DFT results

In the lab, CsSbSe2 (P21/c) shows a volume of 35.65 Å³/atom (diffraction).
Task: estimate the DFT-PBE result for CsSbSe2 (P2/c).
Answer: atomic volume 42 Å^3/atom

Q: What does rev-vdW-DF2 give for PtPdSe4 (P21/c)?
A: The atomic volume is 22 Å^3/atom.

Measurements on unstrained SiO2 (P42/mnm) find a volume of 7.76 Å³/atom (diffraction).
Task: estimate the DFT-PBEsol result for stishovite (silicon(IV) oxide) (P42/mnm) (under uniaxial strain of -1.2% in the [110] direction).
Answer: atomic volume 8 Å^3/atom

Q: What does DFT-r2SCAN give for PbCd4Te5 (C2/m)?
A: The atomic volume is 29 Å^3/atom.

Task: estimate the SevenNet-0 (machine-learned potential) result for NbZrO4 (P-4m2).
Answer: atomic volume 11 Å^3/atom

Q: What does rev-vdW-DF2 give for SnGe2C (P3m1)?
A: The atomic volume is 19 Å^3/atom.

Q: What does MACE-MPA-0 (machine-learned potential) give for FePt2Ni4 (R-3m)?
A: The atomic volume is 13 Å^3/atom.

Q: What does DFT-PBE give for Pb2GeSn (R3m)?
A: The atomic volume is 37 Å^3/atom.

When CdS (P63mc) is measured, the volume is 25.12 Å³/atom (diffraction).
Task: estimate the DFT-PBEsol result for hexagonal cadmium monosulfide.
Answer: atomic volume 25 Å^3/atom

Task: estimate the MACE-MPA-0 (machine-learned potential) result for PbSrZr2O6 (Cmmm).
Answer: atomic volume 15 Å^3/atom

When ZnO (P63mc) is measured, the volume is 11.90 Å³/atom (293 K, diffraction).
Q: What does rigid-ion Morse (force field) give for wurtzite zinc monoxide?
A: The atomic volume is 12 Å^3/atom.

In experiments on unstrained SrPb3 (P4/mmm), the volume is 30.84 Å³/atom (diffraction).
Q: What does DFT-PBEsol give for SrPb3 (Pm-3m) (+1% biaxial strain in the (111) plane)?
A: The atomic volume is 30 Å^3/atom.

Task: estimate the DFT-PBEsol result for Heusler MnCo2Ge.
Answer: atomic volume 11 Å^3/atom

Task: estimate the CHGNet 0.3.0 (machine-learned potential) result for NbMoO5 (Amm2) (external pressure of 6 GPa).
Answer: atomic volume 14 Å^3/atom

Task: estimate the Stillinger-Weber (force field) result for CdHgSSe (P3m1).
Answer: atomic volume 26 Å^3/atom

In experiments on ZrOs (Pm-3m), the volume is 17.37 Å³/atom (diffraction).
Task: estimate the PW91 result for ZrOs (Pm-3m).
Answer: atomic volume 18 Å^3/atom

Q: What does rev-vdW-DF2 give for AsGaSe2Te (Cm)?
A: The atomic volume is 24 Å^3/atom.

Task: estimate the DFT-PBEsol result for WMoRu6 (P-6m2) (+3% equibiaxial strain in (0001)).
Answer: atomic volume 14 Å^3/atom

Task: estimate the DFT-r2SCAN result for Ga2NAs (Pmn21).
Answer: atomic volume 16 Å^3/atom

Q: What does DFT-PBE give for Ru2FeSi (Fm-3m) (remark: doubtful)?
A: The atomic volume is 13 Å^3/atom.

Q: What does DFT-PBEsol give for CuLaMo2O8 (I-4) (external pressure of 4 GPa)?
A: The atomic volume is 12 Å^3/atom.

When CaC2 (P-1) is measured, the volume is 16.32 Å³/atom (diffraction).
Task: estimate the DFT-r2SCAN result for monoclinic calcium dicarbide-III.
Answer: atomic volume 16 Å^3/atom

In experiments on unstrained Si (Fd-3m), the volume is 20.02 Å³/atom (300 K, diffraction).
Task: estimate the DFT-PBE result for open-framework elemental silicon (Si24) (-3% equibiaxial strain in (100)).
Answer: atomic volume 21 Å^3/atom

Task: estimate the DFT-r2SCAN result for ThNi2P2 (P4/nmm) (+2.25% biaxial strain in the (100) plane).
Answer: atomic volume 15 Å^3/atom